HfZr3O8 (P-4m2), +2.4% uniaxial strain along [110] by GW (G0W0@PBE) => calculated minimum vertical band gap 5.559 eV
stishovite (SiO2) (P42/mnm), +1.5% uniaxial strain along [100] by HSE06@PBE => calculated minimum vertical band gap 7.447 eV [experiment: unstrained SiO2 (P42/mnm): optical gap 8.75 eV (single crystal, 290 K, optical absorption threshold)]
monoclinic Sc3YB2N6 (Cm), ε_biax = -3% in the (100) plane, all other strains zero by DFT-PBEsol => calculated minimum vertical band gap 2.222 eV
MoSSe, sheet, -2% biaxial strain in its plane by PBE0@PBE => calculated minimum vertical band gap 2.859 eV